DFT results

As measured, V2O5 (Pmmn) has a volume of 12.91 Å³/atom (diffraction). When tetragonal V2O5 (vanadium pentoxide) (space group I4/mmm, no. 139) is calculated with r2SCAN, the mean atomic volume is 15.2 Å³ per atom.
We ran r2SCAN on Heusler ZnCo2Ge (remark: doubtful) and found that its mean atomic volume is 11.5 Å³ per atom.
We ran PET-OMAD-S (machine-learned potential) on monoclinic W2MoGeSi5 (space group Cm, no. 8) ((001) biaxial strain, ε = +1%) and found that its mean atomic volume is 13.8 Å³ per atom.
We ran MACE-MPA-0 (machine-learned potential) on trigonal Ga2NP (space group P3m1, no. 156) ((0001) biaxial strain, ε = -1%) and found that its mean atomic volume is 15.9 Å³ per atom.
We ran rVV10 on PbAs2S2Te2 (space group R-3m) and found that its mean atomic volume is 27.0 Å³ per atom.
When trigonal SnAsBr (space group P3m1, no. 156) is calculated with rVV10, the mean atomic volume is 29.3 Å³ per atom.
We ran GFN1-xTB (tight binding) on B2NP (space group Cmm2) (at 3 GPa) and found that its mean atomic volume is 11.6 Å³ per atom.
When rhombohedral Mg6As3Bi (space group R-3m, no. 166) ((0001) biaxial strain, ε = +0.75%) is calculated with PET-OMat-S (machine-learned potential), the mean atomic volume is 25.7 Å³ per atom.
Experiment gives CoF2 (P42/mnm) a volume of 11.68 Å³/atom (diffraction). We ran PBE+U on rutile cobalt(II) fluoride and found that its mean atomic volume is 12.1 Å³ per atom.
We ran SevenNet-0 (machine-learned potential) on monoclinic InAl2BN4 (space group Cm, no. 8) and found that its mean atomic volume is 10.6 Å³ per atom.
In experiments on unstrained Ga2O3 (C2/m), the volume is 10.44 Å³/atom (273 K, diffraction). When rhombohedral Ga2O3 (gallium oxide) (space group R-3, no. 148) (uniaxially strained by -1.2% along [0001]) is calculated with PBEsol, the mean atomic volume is 10.1 Å³ per atom.
We ran GFN1-xTB (tight binding) on Ti3V2N5 (space group R-3m) (at 5 GPa) and found that its mean atomic volume is 8.2 Å³ per atom.
Experiment gives NiFe (P4/mmm) a volume of 11.49 Å³/atom (diffraction). We ran r2SCAN on hexagonal NiFe (space group P-6m2, no. 187) and found that its mean atomic volume is 11.1 Å³ per atom.
When orthorhombic KLaSn2O6 (space group Amm2, no. 38) is calculated with PBE, the mean atomic volume is 13.9 Å³ per atom.
When cubic Ni2AgSn (space group Fm-3m, no. 225) ((111) biaxial strain, ε = +2.4%) is calculated with PBE, the mean atomic volume is 15.3 Å³ per atom.
When trigonal ScLuO3 (space group P3m1, no. 156) ((0001) biaxial strain, ε = +0.8%) is calculated with PBEsol, the mean atomic volume is 11.6 Å³ per atom.